[PBEsol] CsLaNaO6Ru (space group F-43m): volume = 15.3 Å³/atom
[PBEsol] AgPd2Sn2 (space group P-3m1): volume = 19.3 Å³/atom
[vdW-DF-C09] CoNiSi (space group Pnma): volume = 10.6 Å³/atom
[MACE-MPA-0 (machine-learned potential)] vanadium dioxide (space group Pbca): volume = 10.8 Å³/atom; vs observed: VO2 (P21/c): volume 9.84 Å³/atom (diffraction)
[PBEsol] CrOs4RuV6 (space group Imm2): volume = 13.1 Å³/atom
[r²SCAN] ordered Cd0.25Hg0.75S0.75Se0.25 (space group Amm2): volume = 26.8 Å³/atom
[r²SCAN] NbNi4P2 (space group P4_2/mnm): volume = 11.6 Å³/atom
[MACE-MPA-0 (machine-learned potential)] Ni5Sn (space group Cmmm): volume = 12.3 Å³/atom
[MACE-MPA-0 (machine-learned potential)] LaRh2Si2 (space group Fmmm): volume = 17.8 Å³/atom
[PBEsol] KSe2V (space group P6_3/mmc): volume = 20.7 Å³/atom
[HSE06] N3ScY2 (space group Immm): volume = 13.5 Å³/atom
[MACE-MPA-0+D3(BJ) (machine-learned potential)] Cd5Hg7S12 (space group Pm): volume = 25.8 Å³/atom
[SevenNet-l3i5 (machine-learned potential)] Au5HfZn4 (space group P4/mmm): volume = 16.8 Å³/atom
[rVV10] TiS2 (space group P63mc): volume = 19.9 Å³/atom; vs observed: TiS2 (C2/m): volume 39.12 Å³/atom (diffraction)
[r²SCAN] V4FeCo3Pt2Ni6 (space group C2): volume = 11.9 Å³/atom
[BEEF-vdW] NbSnTaTe6 (space group Cm): volume = 30.7 Å³/atom